Computed values

| Formula | Symmetry | System | experiment | Functional | Result |
|---|---|---|---|---|---|
| AlB2-type ZrB2 | P6/mmm | - | bulk modulus = 240.1 GPa (single crystal, 300 K, rectangular parallelepiped resonance) | r²SCAN | bulk modulus 243 GPa |
| ZnSiAsP | Cc | - | - | HSE06 | theoretical band gap 1.81 eV |
| HfCoSn | P-62m, No. 189 | - | - | r²SCAN | density 11.44 g/cm³; energy above competing phases 13 meV/atom; cohesive energy 5.16 eV/atom; states at Fermi level 0.21 per eV per atom |
| Co(H2PO2)Cl·H2O | Pbca, No. 61 | - | - | r2SCAN+rVV10 | barrier to sliding 13.31 meV/Å²; barrier to sliding, at the harder gap if there are two 13.31 meV/Å² |
| monoclinic lithium carbonate | - | (10-2) surface | - | r²SCAN | surface energy 0.35 J/m² |
| Nb5Mo4 | I4/mmm | - | - | r²SCAN | theoretical band gap 0.00 eV |
| La3Ni4Ga2 | C2/m, No. 12 | - | - | r2SCAN+rVV10 | elongation of the equilibrium shape 1.16; flatness of the equilibrium shape 1.04; share of the equilibrium shape on its main form of face 21 %; mean surface energy of the equilibrium shape 1.253 J/m²; formation energy of a 5 nm particle -0.288 eV per atom; sphericity of the equilibrium shape 0.94 |
| GdMnAl4 | Cmcm, No. 63 | - | - | r²SCAN | largest atomic moment 7.17 μB; magnetisation 0.00 T; size of the spin polarisation at Fermi level 0.00 %; lead of parallel spins over the best other order -53 meV per magnetic atom |
| Sr3Ga2O6 | I4/mmm, No. 139 | - | - | HSE06 | complexity factor of the electrons in HSE06 1.1; electron mass in HSE06, in the lightest direction 0.32 mₑ; electron mass in HSE06, in the heaviest direction 0.91 mₑ; least vertical distance from the electrons' band to the next, near its edge, in HSE06 1.54 eV; assured complexity factor of the electrons in HSE06 1.1; assured density-of-states mass of the electrons in HSE06 0.43 mₑ |
| CaMg4Zn2 | Cmmm, No. 65 | - | - | r2SCAN+rVV10 | elongation of the equilibrium shape 1.03; flatness of the equilibrium shape 1.02; mean surface energy of the equilibrium shape 0.853 J/m²; formation energy of a 5 nm particle 0.036 eV per atom; sphericity of the equilibrium shape 0.93 |
| Cu3Au-type Ag3Au | - | (110) surface | - | r²SCAN | surface energy 1.07 J/m² |
| Co3O2F4 | P2_1/c, No. 14 | start: r²SCAN | - | spin-polarised G₀W₀@r2SCAN | margin from the conduction edge up to the lowest empty d level by G0W0 from r2SCAN 0.00 eV |